At the r2SCAN+rVV10 level, Pb4TeBr6 in Cm shows a formation enthalpy of -0.93 eV atom⁻¹.
According to r²SCAN, BaGd2Se6 in Immm has a shear modulus of elasticity of 23 GPa and a Young's modulus of elasticity of 59 GPa.
According to r²SCAN, ZrGeSi(021) in Cmcm has a surface energy σ of 1.29 J/m2.
At the r²SCAN level, Co in P4132 shows a formation enthalpy of 0.05 eV atom⁻¹. In the lab, Co (β, fcc, Fm-3m) shows a formation enthalpy of 0.11 kcal/mol (298 K, relative to hexagonal α-Co).
According to r²SCAN, Mn2Fe3Al4 in I4/mmm has a mean atomic volume of 13.0 Å3/atom.
According to r²SCAN, NaNbS2 in P63/mmc has a net magnetic moment μ of 0.00 μ_B/atom.
At the r2SCAN+rVV10 level, YAgTe2 in P-421m shows a D_calc of 6.40 g cm⁻³, a formation energy ΔEcp relative to the most competing phases of 2 meV/atom and a cohesion energy of 4.21 eV atom⁻¹. Measurements on YAgTe2 (P-421m) find a density of 6.45 g/cm³ (tetragonal, AgGdTe2 type, X-ray).
According to PBEsol, MgHf3N4 in Pm-3m has a net magnetic moment μ of 0.00 μ_B/atom.
At the a search for surface states (r2SCAN) level, ordered GeTe0.5Se0.5 in R-3m shows a calculated Eg(surface, semilocal) of 0.19 eV.
According to r²SCAN, Zr3Ge2 in P4/mbm has a shear modulus of elasticity of 86 GPa and a Young's modulus of elasticity of 211 GPa.
According to r²SCAN, ErPdTl(20-21) in P-62m has a surface energy σ of 1.10 J/m2.
At the r²SCAN level, a (01-1)-oriented surface of Cd4Te3O11(TeO3) in P-1 shows a surface energy σ of 0.72 J/m2.
At the r2SCAN+rVV10 level, Na12Cd7In in R-3 shows a bulk modulus K of 18 GPa.
At the r²SCAN level, Y2Ir2Cu in Immm shows a formation energy of the most stable exchange antisite pair of 0.48 eV.
According to r²SCAN, La7Ti8MoSb8O48(11-20) in P312 (remark: perhaps lowered by a distortion) has a surface energy σ of 1.99 J/m2.
According to LDA, CaNi2Si in P63/mmc has a bulk modulus K of 93 GPa.
At the r²SCAN level, Cu2InBS4 in I-4 shows a formation enthalpy of -0.52 eV atom⁻¹.
According to r²SCAN, NdPt5 in P6/mmm has a shear modulus of elasticity of 81 GPa and a Young's modulus of elasticity of 213 GPa.
According to r²SCAN, SrSc2O(10-14) in R-3m has a work function Φ of 2.72 eV.
According to HSE06, Ca4P2O in I4/mmm has a valence-band Nv*K* at the HSE06 level of 1.2, a smallest principal hole effective mass (HSE06) of 0.60 m_e, a mh* in the heaviest direction (HSE06) of 1.10 m_e, a HSE06 minimum direct VB1–VB2 splitting near the VBM of 0.01 eV, an assured p-type complexity factor at the HSE06 level of 1.2 and an assured DOS mass md* for holes from HSE06 of 0.98 m_e.
According to r²SCAN, Hf4FeBi2 in I4/mcm has a net magnetic moment μ of 0.20 μ_B/atom.
According to HSE06, Cu2CdSiSe2S2 in C2 has a calculated smallest valence-to-conduction band separation at the same k-point of 1.91 eV.
At the r2SCAN+rVV10 level, IrSbSe4 in C2/m shows a mean atomic volume of 23.9 Å3/atom.
At the r²SCAN level, MnPt11Ge24 in P2/m shows a bulk modulus K of 124 GPa.
According to r²SCAN, ZrNbC2 in R-3m has an elongation of the Wulff polyhedron of 1, a flatness of the equilibrium crystal habit of 1, a percentage of total facet area from the dominant form in the equilibrium morphology of 100 %, an average surface energy γ_avg of the Wulff particle of 1.582 J/m2, a formation energy ΔEf for a 5 nm crystallite of -0.667 eV atom⁻¹ and a sphericity of the Wulff shape of 0.81.
According to r²SCAN, CaSb2S2F4(116) in I4/mmm has a surface energy σ of 0.25 J/m2.
According to r²SCAN, Cu16Zn8Sn7WS32 in I-4 has a calculated E_gap of 0.31 eV.
At the r²SCAN level, Sr5Ga3 in I4/mcm shows a net magnetic moment μ of 0.07 μ_B/atom.
At the r²SCAN level, Mn6AlGe in P4/mmm (no spin) shows a formation enthalpy of 0.32 eV atom⁻¹.
According to HSE06, Bi15Mg32AsO72 in P3 has a calculated E_gap of 2.84 eV.
At the r2SCAN+rVV10 level, La3CuGeSe7(10-11) in P63 shows a surface energy σ of 0.79 J/m2.
At the r²SCAN level, CaO (no spin) shows a formation enthalpy of -3.22 eV atom⁻¹. In the lab, CaO (Fm-3m) shows a formation enthalpy of -635 kJ/mol (298 K, Kubaschewski thermochemical tables).